At the GGA-PBEsol level, B2 caesium chloride shows a theoretical max. energy gap near EF of 5.230 eV and a theoretical energy of the lowest unoccupied state relative to the highest occupied state of 5.230 eV. Experiment gives it a band gap of 8.0 eV.

At the PBE+D3(BJ) level, the neutral V_S defect (site 2 of 4) in WMoS2Se2 (P3m1) (relative to the pure elements, supercell of 36 atoms) shows a formation energy of 3.43 eV.

At the LDA level, HfTiSi2 (P21/m) shows a DOS near EF (about ±0.4 eV) of 0.375 states/eV per atom.

At the AM05 level, CdHfRe2Fe2 (Pm) shows a DOS near EF (about ±0.4 eV) of 0.922 states/eV per atom, a spin polarization around the Fermi energy of -3.57 % and a largest atomic spin magnetic moment of 1.647 μB.

At the HSE06@PBE level, the (010) surface of InGaAlP3 (Imm2) (4.0 Å film) shows an ionization potential of 5.99 eV.

According to SevenNet-l3i5 (machine-learned potential), Ga3AlIn2N6 (P31m) has a bulk modulus of 156 GPa.

According to PBE0@PBE, a sheet of SnSSe (P3m1) (1 ML) (remark: doubtful) has an electron affinity of 4.53 eV.

According to GGA-PBEsol, zinc blende iron mononitride(110) (8.9 Å thick film) (remark: doubtful) has an avg. NN distance rNN of 1.773 Å, a distance between the top and bottom atomic planes of the slab of 7.510 Å and a smallest interatomic separation of 1.731 Å.

According to MACE-MPA-0 (machine-learned potential), a sheet of TaMoS4 has a maximum zone-centre phonon frequency ω_max of the modelled cell of 375.3 cm^-1.

At the PBE+D3 level, S substituting for Cl in Cd2PCl (R3m) (under +2.4% of biaxial strain in the (0001) plane (on the ordered crystal's own axes), 1 in 7) shows a substitutional energy of 0.13 eV.

At the GGA-PBEsol level, MgCdZn2O4 (Amm2) shows a unit-cell parameter a of 3.316 Å, a b lattice parameter of 7.836 Å, a cell length c of 8.250 Å, a calculated density of 5.136 g/cc, an avg. NN distance rNN of 1.986 Å and a smallest interatomic separation of 1.962 Å.

According to GGA-PBE, Y2Al2GeSi (C2/m) has a DOS near EF (about ±0.4 eV) of 0.315 states/eV per atom.

At the GGA-PBEsol level, V2SeS (Pmmn) shows a DOS near EF (about ±0.2 eV) of 0.863 states/eV per atom.

At the GGA-PBE level, TaSiC2(11-20) (R3m) (8.0 Å thick film) shows an avg. NN distance rNN of 1.912 Å, a distance between the top and bottom atomic planes of the slab of 6.566 Å and a smallest interatomic separation of 1.814 Å.

At the GGA-PBEsol level, the Li_Zn defect in MgZnTe2 (R3m) (1/7 substitution) shows a substitutional energy of 0.03 eV.

According to PET-OMat-S+D3(BJ) (machine-learned potential), the (11-20) surface of Ga4AlSb5 (R3m) (4.4 Å film) has a surface formation energy of 0.60 J/m2.

According to GGA-PBE, Ga2AlAs3(100) (I-4m2) (6.1 Å thick film) has a theoretical minimum direct energy gap of 0.805 eV.

According to GGA-PBEsol, Mg2Cd2SnSiO8 (Imm2) has a CBM effective mass of 0.26 mₑ.

According to LAK, LaB2C2 (P4/mbm) has a theoretical Eg of 0.00 eV.

According to r²SCAN, Cd5SSe4(100) (Imm2) (4.3 Å thick film) has an ionization potential of 6.03 eV.

At the PET-OMAD-S (machine-learned potential) level, 4H-zinc monosulfide(10-10) (13.3 Å thick film) shows a surface formation energy of 0.61 J/m2.

According to GGA-PBE, β-cobalt metal(111) (10.0 Å thick film) has a work function of 3.88 eV. In the lab, Co (fcc, Fm-3m) shows a work function of 5 eV.

At the LDA level, a neutral Cu-on-Ga antisite (site 1 of 2) in Cu4InGa3O8 (C2/m) (32-atom cell) (remark: doubtful: the moment doesn't fit the electron count, so bands are partly filled on this k-mesh) shows a total magnetization of the cell of 1.528 μB and a largest atomic spin magnetic moment of 0.643 μB.

According to PW91, a sheet of GeCrTe3 has an ionization potential of 4.91 eV.

According to r2SCAN+rVV10, a sheet of carbon (R-3m) (2-layer) (remark: doubtful) has a work function of 4.34 eV. When C (graphene monolayer, P63/mmc) is measured, the work function is 4.4 eV (monolayer, UPS).

According to r²SCAN, Pb6Zn2S3Se5 (Pm) has a unit-cell parameter a of 7.235 Å, a b lattice parameter of 4.176 Å and a cell length c of 14.75 Å.

According to HSE06, BiSb3I12 (R3) has a theoretical Eg of 2.62 eV.

At the rSCAN level, a sheet of CrSBr (Pmmn) (2 layers) shows an electron affinity of 5.55 eV.

At the GGA-PBEsol level, LaCu2Ge2(100) (I4/mmm) (4.2 Å thick film) (remark: doubtful) shows a DOS near EF (about ±0.2 eV) of 0.340 states/eV per atom.

According to r2SCAN+D3(BJ), the neutral V_Nb defect (site 1 of 2) in Nb2Mo4IrPt (Pm) (relative to the pure elements, supercell of 32 atoms) (remark: doubtful: it includes the strain energy of another functional's geometry) has a formation energy of 3.33 eV.

According to LDA, Al8Te2Se3S3 (P3m1) has a V/N of 24.1 Å3/atom.

At the MACE-MPA-0 (machine-learned potential) level, the (11-20) surface of Cu2InGaO4 (P-3m1) (4.7 Å film) shows a surface formation energy of 0.83 J/m2.